Calculated properties

- Ca2SbSe (C2/m): r²SCAN+rVV10 luminous transmittance of a 10 nm thick film 74 %
- trigonal K3AgCu2Br8 (P-3m1, #164): DFT-r2SCAN Curie–Weiss θ -33 K
- orthorhombic ScRuPtZn (Pmmm, #47): DFT-r2SCAN electric field gradient V_zz at Pt 21.0 ×10²¹ V/m², Pt quadrupolar asymmetry parameter η_Q 0.67
- CdI2-type TiCl2: r²SCAN + spin-orbit coupling anisotropy constant K 0.046 MJ/m³, MAE 0.020 meV per magnetic atom
- tetragonal Ti2Co2IrPtZn2 (P-4m2, #115): DFT-r2SCAN electric field gradient V_zz at Ir -1.63 ×10²¹ V/m², Ir quadrupolar asymmetry parameter η_Q 0.01
- half-Heusler TiPdSn: DFT-r2SCAN effective mass of the hole polaron 1.3 m0
- monoclinic TaVSb4 (Cm, #8): DFT-r2SCAN (remark: The state that began with all its spins parallel has lost its moments, and lies 0.41 meV per spin above this order in r2SCAN, which is far less than parallel spins do in the model. So its spins don't follow the model, and none of these values can be relied on) Curie–Weiss θ -141 K
- triclinic PbFeBrCl4 (P-1, #2): r²SCAN+U+rVV10 effective mass of electrons in the [1−11] direction 28 m0
- orthorhombic Rh5Ir (Amm2, #38), 193Ir nuclear gamma resonance (NGR) spectrum: DFT-r2SCAN electric quadrupole splitting at the iridium nucleus -0.56 mm/s, electric field gradient V_zz at Ir -3.39 ×10²¹ V/m², Ir quadrupolar asymmetry parameter η_Q 0.68
- tetragonal Hf2TaAu (P4/mmm, #123): DFT-r2SCAN electric field gradient V_zz at Au -24.5 ×10²¹ V/m², Au quadrupolar asymmetry parameter η_Q 0.00, magnitude of the Au quadrupole coupling constant 324 MHz, highest nuclear quadrupole resonance frequency of gold 162 MHz
- YSc2Au4Zn (R-3m): DFT-r2SCAN 44 component of the elastic stiffness tensor in Voigt notation 3.7 GPa, 14 component of the elastic stiffness tensor in Voigt notation -1.8 GPa
- Si4N2O5 glass, Si-on-O antisite defect: DFT-HSE06 (remark: this method failed its lab check in oxides; a learned potential made the glass; HSE06 spreads holes too much in silica) standard deviation over sites of the 0/-1 transition level above the valence band edge 0.31 eV, standard deviation over sites of the -1/-2 transition level above the valence band edge 0.53 eV, standard deviation over sites of the +2/0 transition level above the valence band edge 0.51 eV, standard deviation over sites of the 0/-2 transition level above the valence band edge 0.35 eV
- antipolar orthorhombic HfO2, substitutional Zr on the Hf site, at the defect's most favorable μ limit: r²SCAN with HSE06 band edges (remark: further charges may be stable) defect formation energy of the 0 charge state for E_F at the valence band edge 0.05 eV, defect formation energy of the -1 charge state for E_F at the valence band edge 6.04 eV, defect formation energy of the -2 charge state for E_F at the valence band edge 12.30 eV
- aktashite (Cu6Hg3As4S12): DFT-r2SCAN electric field gradient V_zz at Hg 7.05 ×10²¹ V/m², Hg quadrupolar asymmetry parameter η_Q 0.59, magnitude of the Hg quadrupole coupling constant 66.0 MHz, highest nuclear quadrupole resonance frequency of mercury 34.8 MHz
- monoclinic La6Pt2C (P21/c, #14): DFT-r2SCAN electric field gradient V_zz at Pt 24.6 ×10²¹ V/m², Pt quadrupolar asymmetry parameter η_Q 0.29, electric field gradient V_zz at C -0.32 ×10²¹ V/m², C quadrupolar asymmetry parameter η_Q 0.97
- monoclinic Ca3La2Au2 (C2/m, #12): DFT-r2SCAN magnitude of the Au quadrupole coupling constant 261 MHz, highest nuclear quadrupole resonance frequency of gold 144 MHz
- orthorhombic SrIrIn4 (Cmcm, #63): DFT-r2SCAN electric field gradient V_zz at Ir 5.93 ×10²¹ V/m², Ir quadrupolar asymmetry parameter η_Q 0.92
- IrPd2Sb6 (P-31m), 193Ir Mössbauer spectrum: DFT-r2SCAN electric quadrupole splitting at the iridium nucleus -1.28 mm/s, electric field gradient V_zz at Ir -8.29 ×10²¹ V/m², Ir quadrupolar asymmetry parameter η_Q 0.00
- tetragonal Sr2IrO4 (I4/mmm, #139): DFT-r2SCAN magnitude of the Ir quadrupole coupling constant 207 MHz, highest nuclear quadrupole resonance frequency of iridium 104 MHz
- BaSr2RhO5 (Immm): r²SCAN shifted to the HSE06 gap calculated onset–gap separation (E_onset − E_gap) 0.16 eV, 589 nm absorption coefficient due to k-conserving transitions 43 per μm
- rhombohedral GeTe: revTPSS bulk modulus B 37 GPa [experiment: bulk modulus 35 GPa (synchrotron powder XRD in a diamond anvil cell)]
- Sn3O4 (P42/mbc): r²SCAN + spin-orbit coupling intrinsic σ/τ along the a axis at 900 K 8.5e-05 ×10¹⁸ per Ω m s, undoped electrical conductivity over relaxation time along the c axis at 900 K 8.5e-05 ×10¹⁸ per Ω m s
- orthorhombic PtIn3 (Cmcm, #63): DFT-r2SCAN electric field gradient V_zz at Pt -7.92 ×10²¹ V/m², Pt quadrupolar asymmetry parameter η_Q 0.76
- Cr(O2)F2 (C2/m): r²SCAN+rVV10 shifted to the HSE06 gap zero-frequency electronic refractive index 1.85, high-frequency relative permittivity 3.52, refractive index n (λ = 589 nm) 1.95, double refraction at long wavelengths 0.693, birefringence (λ = 589 nm) 0.910, direct optical absorption onset E_onset at 1 μm⁻¹ 3.20 eV
- cubic Ba2SrSeO6 (Fm-3m, #225), substitutional vanadium on the Sr site, at the defect's most favorable μ limit: r²SCAN with HSE06 band edges (remark: further charges may be stable) defect formation energy of the +2 charge state for E_F at the valence band edge -0.54 eV, defect formation energy of the +1 charge state for E_F at the valence band edge 2.17 eV, defect formation energy of the 0 charge state for E_F at the valence band edge 5.25 eV, defect formation energy of the -1 charge state for E_F at the valence band edge 8.28 eV, defect formation energy of the -2 charge state for E_F at the valence band edge 11.36 eV
- Cu2Mo3Se4 (P-1): DFT-r2SCAN energy of the lowest-lying plasmon 20.74 eV, hyperbolic bandwidth 0.00 eV
- orthorhombic FrMnAlF6 (Imma, #74): r²SCAN + spin-orbit coupling orbital moment μ_L of Mn for spins parallel to the a axis 0.002 μ_B, orbital magnetic moment of manganese with spins along c 0.002 μ_B
- orthorhombic Rb2KAuO2 (Pnnm, #58): r²SCAN+rVV10 electric field gradient V_zz at Au -56.6 ×10²¹ V/m², Au quadrupolar asymmetry parameter η_Q 0.10, magnitude of the Au quadrupole coupling constant 749 MHz, highest nuclear quadrupole resonance frequency of gold 375 MHz
- monoclinic IrV3O9 (C2/c, #15), substitutional W on the vanadium site, 8f site at (0.12, 0.1, 0.18), most favorable growth conditions for the defect: r²SCAN with HSE06 band edges (remark: further charges may be stable) E_form (E_F at midgap) 1.30 eV
- orthorhombic ScFeB2 (Pnma, #62): r²SCAN + spin-orbit coupling anisotropy constant K 0.088 MJ/m³, MAE 0.022 meV per magnetic atom, magnetocrystalline anisotropy field μ₀H_A 0.72 T, hardness parameter κ 1.09, BH_max limit 19 kJ/m³
- cubic HfMn4Al (F-43m, #216): DFT-r2SCAN Curie–Weiss θ -1650 K
- triclinic Hf2ON2 (P1, #1), substitutional Fe on the Hf site, Wyck. 1a, frac. coords. 0.53 0.76 0.72, most defect-favoring growth limit: r²SCAN with HSE06 band edges (remark: further charges may be stable) defect formation energy of the -4 charge state for E_F at the valence band edge 13.58 eV